{"compound": "WO3", "space_group": "P4/nmm", "method": "r²SCAN0", "calculated energy band gap [eV]": 2.79, "observed": "WO3 (monoclinic): band gap = 2.6 eV (approximate value)"}
{"compound": "4H-zinc sulfide", "space_group": "P63mc, #186", "system": "+4.5% [1-100]/[11-20] shear strain", "method": "HSE06", "calculated energy band gap [eV]": 3.31, "observed": "unstrained ZnS (4H, P63mc): band gap = 3.85 eV"}
{"compound": "HfZrAsN", "space_group": "R3m, #160", "method": "HSE06", "calculated energy band gap [eV]": 0.00}
{"compound": "HfZrSnS6", "space_group": "Cm, #8", "system": "under biaxial strain of -1% in the (001) plane", "method": "CAM-B3LYP", "calculated energy band gap [eV]": 4.53}
{"compound": "GeSi5C6", "space_group": "Pmm2, #25", "system": "fixed SnSi5C6 cell", "method": "r²SCAN+rVV10", "calculated energy band gap [eV]": 1.65}
{"compound": "ordered Al0.8Ga0.2", "space_group": "I4/m, #87", "method": "HSE06", "calculated energy band gap [eV]": 0.00}
{"compound": "PtMn", "space_group": "Pm-3m, #221", "system": "fixed NiMn cell", "method": "PBEsol", "calculated energy band gap [eV]": 0.00, "observed": "unstrained PtMn (P4/mmm): band gap = 0 eV (metallic, no gap)"}
{"compound": "MgMoSe4", "space_group": "C2/c, #15", "system": "under biaxial strain of -3% in the (010) plane", "method": "rMS-RPBEl", "calculated energy band gap [eV]": 0.00}